| Formula | Symmetry | System | Theory | Remark | Bulk elastic modulus [GPa] | measured |
|---|---|---|---|---|---|---|
| TiMo | No. 65 | - | SevenNet-0 (machine-learned potential) | - | 176 | - |
| 2H-copper gallium oxide | No. 194 | - | DFT (PBE) | - | 150 | CuGaO2 (delafossite, R-3m): bulk modulus 202 GPa (powder) |
| TiTaCo6 | P4/mmm | - | DFT-LDA | - | 277 | - |
| diamond cubic tin | - | - | r2SCAN meta-GGA | - | 43 | bulk modulus 42.5 GPa (semiconducting form) |
| Hg6S5Se | No. 156 | - | DFT-LDA | - | 65 | - |
| Sc2Ru2GeSi | No. 31 | - | PET-OMAD-S (machine-learned potential) | - | 145 | - |
| Zr5AgSn3 | No. 193 | - | SevenNet-l3i5 (machine-learned potential) | - | 107 | - |
| YZn2 | No. 227 | in the unit cell of HfZn2 | r2SCAN meta-GGA | - | 141 | - |
| NiZn2O3 | No. 8 | - | SevenNet-l3i5 (machine-learned potential) | not the ground state | 107 | - |
| Sn3CGe2 | No. 119 | - | PET-OMAD-S (machine-learned potential) | - | 68 | - |
| YSc2N3 | No. 12 | - | PET-OMat-S (machine-learned potential) | - | 177 | - |
| MnFe4Ni11 | Cm | - | MEAM (force field) | - | 178 | - |
| SrPdO2 | No. 123 | - | DFT (PBE) | - | 105 | - |
| PdPt2Ni9 | No. 65 | - | PET-OMat-S (machine-learned potential) | - | 200 | - |
| Pd | Fm-3m | - | DFT (PBE) | - | 168 | bulk modulus 180 GPa (fcc) |
| NbTaN2 | No. 187 | - | MACE-MPA-0 (machine-learned potential) | - | 341 | - |
| Mn4N | Pm-3m | - | SevenNet-l3i5 (machine-learned potential) | - | 177 | - |
| BaZrO2Se | No. 123 | - | MACE-MPA-0 (machine-learned potential) | - | 90 | - |
| cubic perovskite cesium tin trichloride | - | - | PET-MAD-S 1.6+D3(BJ) (machine-learned potential) | - | 26 | - |
| manganosite (manganese monoxide) | - | - | MACE-MPA-0 (machine-learned potential) | not the ground state | 180 | bulk modulus 144 GPa (manganosite, isothermal, static compression) |
| KSnSb | No. 186 | - | DFT (PBEsol) | - | 23 | - |
| YSc4N5 | No. 12 | - | DFT (PBEsol) | - | 200 | - |
| rock-salt indium(III) phosphide | - | - | SevenNet-l3i5 (machine-learned potential) | - | 75 | bulk modulus 130 GPa (NaCl, high-pressure phase, extrapolated to zero pressure, ADXD) |
| Ga3Al3N5P | No. 156 | - | PET-MAD-S 1.6 (machine-learned potential) | - | 168 | - |